Calculated properties

Q: What does MACE-MPA-0 (machine-learned potential) give for Ba₂ScSbO₆ (P4/mmm, No. 123) (P4/mmm atomic arrangement with 67% mixed pairs)?
A: The atomic volume is 14.4 A^3/atom.

Q: What does DFT-PBEsol give for TiNbRuAl (F-43m, No. 216) (under 10 GPa pressure)?
A: The atomic volume is 14.7 A^3/atom.

Q: What does DFT-PBEsol give for RhNiCuAl₃ (Amm2, No. 38)?
A: The atomic volume is 12.7 A^3/atom.

Q: What does MACE-MPA-0 (machine-learned potential) give for SnPb₇ (Pmm2, No. 25)?
A: The atomic volume is 41.7 A^3/atom.

Task: estimate the DFT-PBE result for WMoO6 (P4mm) (-1.5% biaxial strain in the (001) plane).
Answer: atomic volume 14.4 A^3/atom

In the lab, unstrained Cu2NiSn (Fm-3m) shows a volume of 13.26 Å³/atom (diffraction).
Task: estimate the DFT-PBEsol result for Cu₂NiSn (Cmcm, No. 63) ((001) in-plane biaxial strain of +1%).
Answer: atomic volume 13.6 A^3/atom

Q: What does DFT (LDA) give for La₂TiRuO₆ (P4/mmm, No. 123)?
A: The atomic volume is 11.7 A^3/atom.

Task: estimate the PET-OMat-S (machine-learned potential) result for TaIrCoAl (P4mm, No. 99).
Answer: atomic volume 14.0 A^3/atom

Task: estimate the DFT-PBEsol result for ordered Sn₀.₅Ge₀.₅S (P4/mmm, No. 123).
Answer: atomic volume 21.4 A^3/atom

Q: What does DFT-r2SCAN give for ordered W₀.₅Mo₀.₅O₂ (Cmmm, No. 65)?
A: The atomic volume is 11.0 A^3/atom.

Q: What does PET-MAD-S 1.6 (machine-learned potential) give for NiAl₂ (Immm, No. 71) (remark: doubtful: it relaxed to a cell whose proportions differ from the given one's by over 8%)?
A: The atomic volume is 13.1 A^3/atom.

Q: What does DFT-r2SCAN give for Ag2NiSn (P4/nmm) (+3% biaxial strain in the (110) plane)?
A: The atomic volume is 17.0 A^3/atom.

Q: What does PET-OMat-S (machine-learned potential) give for CoCu (C2/m, No. 12) (+0.8% uniaxial strain parallel to [100])?
A: The atomic volume is 11.4 A^3/atom.

In experiments on unstrained ZnSe (F-43m), the volume is 22.76 Å³/atom (diffraction).
Q: What does DFT-r2SCAN give for zinc-blende ZnSe (F-43m) (-3% biaxial strain in the (001) plane)?
A: The atomic volume is 21.9 A^3/atom.

Q: What does rVV10 give for WMoSTe₃ (P3m1, No. 156) (+1.2% uniaxial strain parallel to [1-100])?
A: The atomic volume is 24.5 A^3/atom.

Q: What does DFT-r2SCAN give for In₃Ga₂P₃As₂ (Imm2, No. 44) ((010) in-plane biaxial strain of +1.5%)?
A: The atomic volume is 25.0 A^3/atom.

Q: What does DFT (LDA) give for In₆GaPAs₆ (Imm2, No. 44)?
A: The atomic volume is 26.4 A^3/atom.

Experimentally, MoP (P-6m2) has a volume of 14.35 Å³/atom (diffraction).
Task: estimate the DFT-r2SCAN result for molybdenum monophosphide (MoP) (Cmcm, No. 63).
Answer: atomic volume 14.0 A^3/atom

In experiments on unstrained Nb3Rh (Pm-3n), the volume is 16.73 Å³/atom (diffraction).
Q: What does PET-OMAD-S (machine-learned potential) give for A15 Nb₃Rh ((001) in-plane biaxial strain of -1.6%)?
A: The atomic volume is 16.3 A^3/atom.

Task: estimate the PET-OMat-S (machine-learned potential) result for CoRuGeSi (Pm, No. 6).
Answer: atomic volume 13.5 A^3/atom

Q: What does PET-OMat-S (machine-learned potential) give for ordered In₀.₅Al₀.₅N (P-6m2, No. 187)?
A: The atomic volume is 12.9 A^3/atom.

Task: estimate the PBE+D3(BJ) result for ordered In₀.₂₅Ga₀.₇₅As (Cm, No. 8) ((100) in-plane biaxial strain of -0.8%).
Answer: atomic volume 24.5 A^3/atom

Task: estimate the SevenNet-0 (machine-learned potential) result for Ga₆AlP₂As₅ (R3m, No. 160) (-1% uniaxial strain parallel to [0001]).
Answer: atomic volume 22.8 A^3/atom

Q: What does DFT-PBE give for InAlPBi (Pmm2, No. 25)?
A: The atomic volume is 29.2 A^3/atom.

Experiment gives unstrained Na2Cu4S3 (C2/m) a volume of 16.50 Å³/atom (diffraction).
Task: estimate the DFT-PBEsol result for Na2Cu4S3 (C2/m) (-1.2% biaxial strain in the (010) plane).
Answer: atomic volume 15.8 A^3/atom

Task: estimate the PET-OMat-S (machine-learned potential) result for HfVO₄ (Cmmm, No. 65).
Answer: atomic volume 11.5 A^3/atom

Q: What does DFT-PBE give for Ti₃VSi₄ (Pm, No. 6)?
A: The atomic volume is 14.5 A^3/atom.

Task: estimate the PET-OMat-S (machine-learned potential) result for Si₇C (P-43m, No. 215) ((111) in-plane biaxial strain of +1.6%).
Answer: atomic volume 17.9 A^3/atom

Q: What does DFT-PBEsol give for Na₂MnCoAs₂ (P-4m2, No. 115) ((110) in-plane biaxial strain of +1.6%) (remark: doubtful)?
A: The atomic volume is 18.1 A^3/atom.

Q: What does EAM (force field) give for Fe₈Co₇Ni (P4/mmm, No. 123) ((001) in-plane biaxial strain of +0.5%)?
A: The atomic volume is 11.4 A^3/atom.

Q: What does PET-OMat-S (machine-learned potential) give for ordered Ge₀.₅Si₀.₅O₂ (C222₁, No. 20) (-1% uniaxial strain parallel to [001])?
A: The atomic volume is 15.2 A^3/atom.

Task: estimate the DFT-r2SCAN result for Pb2HfTiO6 (P4mm) (+1.5% biaxial strain in the (100) plane).
Answer: atomic volume 13.8 A^3/atom